DFT results

1. ordered Cs0.5Rb0.5O3Br in R3m: PBEsol+D3(BJ) direction-averaged hole mass m_h (harmonic mean) 2.260 m_e
2. CaO, at 10 GPa: GW (G0W0@PBE) computed E_g 5.89 eV; vs experimental value: CaO (rocksalt, Fm-3m) at ambient pressure: band gap = 6.9 eV
3. TiTaC in P3m1: DFT (r2SCAN) ρλ figure of merit for basal-plane transport 8.659 10⁻¹⁶ Ω m², ρ_0 × λ (∥ c) 7.781 10⁻¹⁶ Ω m²
4. ordered In0.5Sc0.5N in P-4m2: PET-OMat-S (machine-learned potential) bulk modulus B_0 126 GPa
5. BiCsSe2 in R-3m: PET-OMAD-S (machine-learned potential) Hill-averaged shear modulus G_H 15.73 GPa, Young's modulus (Voigt–Reuss–Hill average) 40.44 GPa, elastic stiffness constant C11 51.99 GPa, elastic stiffness constant C12 14.74 GPa, elastic stiffness constant C13 23.99 GPa, elastic stiffness constant C33 55.33 GPa
6. Co2AgTa in P4/mmm, in the unit cell of TaRuCo2: DFT-PBEsol net magnetization 0.00 Bohr magnetons per atom
7. RbO in P63/mmc: DFT-PBEsol density 4.106 g/cm^3, mean nearest-neighbour distance 2.201 Å, cell parameter a 4.529 Å, unit cell dimension c 9.240 Å, average Rb-site bond length (6 nearest neighbors) 2.881 Å; vs experimental value: RbO (orthorhombic, Immm): density = 3.8 g/cm³ (298 K)
8. Al2PSb in P-4m2, -1% uniaxial strain along [100]: DFT-PBEsol Hill-averaged shear modulus G_H 36.00 GPa, Young's modulus (Voigt–Reuss–Hill average) 91.98 GPa, elastic strain energy 0.763 meV per atom, σ_uniaxial (tensile > 0) -1.000 GPa, Poisson's ratio (Voigt–Reuss–Hill average) 0.277
9. BN in F-43m: GW (G0W0@PBE) computed minimum direct band gap 11.06 eV; vs experimental value: BN (hexagonal (layered), P63/mmc): smallest direct gap = 6.42 eV (film, 300 K, photocurrent excitation spectroscopy)
10. B1 NaH: WC computed E_g 3.67 eV
11. rock-salt AgCl in Fm-3m: DFT-PBEsol direction-averaged hole mass m_h (harmonic mean) 0.633 m_e, Hill-averaged shear modulus G_H 7.82 GPa, Young's modulus (Voigt–Reuss–Hill average) 22.42 GPa, elastic stiffness constant C11 78.08 GPa, elastic stiffness constant C12 46.24 GPa; vs experimental value: shear modulus = 8.03 GPa (isotropic average of measured elastic constants), Young's modulus = 20 GPa, C11 = 60 GPa (single crystal, 298 K), C12 = 36.2 GPa (single crystal, 293 K, ultrasonic)
12. LuAuGe in P63mc, at 4 GPa: RPBE (remark: doubtful) density of states within about 0.2 eV of the Fermi energy 0.135 states/eV per atom
13. body-centered cubic Sr: PET-OMAD-S (machine-learned potential) Hill-averaged shear modulus G_H 8.05 GPa, Young's modulus (Voigt–Reuss–Hill average) 19.63 GPa, elastic stiffness constant C11 15.67 GPa, elastic stiffness constant C12 9.59 GPa, elastic stiffness constant C44 15.09 GPa, Poisson's ratio (Voigt–Reuss–Hill average) 0.218; vs experimental value: Sr (fcc, Fm-3m): Young's modulus = 15.7 GPa (300 K, annealed); Sr (α (A1), Fm-3m): shear modulus = 6.03 GPa (298 K), Poisson's ratio = 0.28 (298 K)
14. Pt: DFT-PBEsol bulk modulus B_0 293 GPa; vs experimental value: bulk modulus = 277 GPa (298 K)
15. V2ZrC3 in I4/mmm: PET-OMat-S (machine-learned potential) lowest q = 0 optical phonon frequency ν_opt (minus sign if imaginary) 199.5 cm-1
16. NbLiO2 in P63/mmc: DFT (LDA) average volume per atom 9.1 A^3/atom; vs experimental value: volume = 9.66 Å³/atom (diffraction)